RbNbCl6 (space group R-3m), I substituting for Cl, 1 in 24
functional: DD-r²SCANH
calculated maximum gap around the Fermi energy: 3.808 eV
calculated E_LUMO − E_HOMO: 3.808 eV

Ga3Al3As4Sb2 (space group Pmm2, no. 25), neutral native gallium interstitial (Ga_{i}), calculated in a cell of 24 atoms
functional: r²SCAN-L
calculated maximum gap around the Fermi energy: 0.477 eV
calculated E_LUMO − E_HOMO: 0.000 eV

In2Ta2CO7 (space group P-1, no. 2), dopants on nearby sites
functional: r2SCAN
calculated maximum gap around the Fermi energy: 2.130 eV
calculated E_LUMO − E_HOMO: 2.130 eV

FeAl3 (space group P42/mnm), Ru substituting for Fe, 1 in 8
functional: M05-2X
calculated maximum gap around the Fermi energy: 2.194 eV
calculated E_LUMO − E_HOMO: 2.194 eV

GaBPSb (space group P3m1)
functional: HSE06
calculated maximum gap around the Fermi energy: 1.278 eV
calculated E_LUMO − E_HOMO: 1.278 eV

NaAlSe2 (space group C2/c, no. 15)
functional: TPSSh
calculated maximum gap around the Fermi energy: 3.481 eV
calculated E_LUMO − E_HOMO: 3.481 eV

LaZrNO2 (space group Pnma, no. 62), carbon atom occupying a nitrogen lattice site (C_{N}), 1/8 substitution
functional: HSE06
remark: doubtful: the run may have ended in a false, metastable or unconverged electronic or spin state
calculated maximum gap around the Fermi energy: 1.617 eV
calculated E_LUMO − E_HOMO: 0.000 eV
M_tot per cell: 0.000 μB
largest atomic spin magnetic moment: 0.000 μB
measured: undoped LaZrNO2 (Pnma): band gap 2.8 eV

MgHg2ZnS4 (space group P3m1, no. 156)
functional: HSE06
calculated maximum gap around the Fermi energy: 1.369 eV
calculated E_LUMO − E_HOMO: 1.369 eV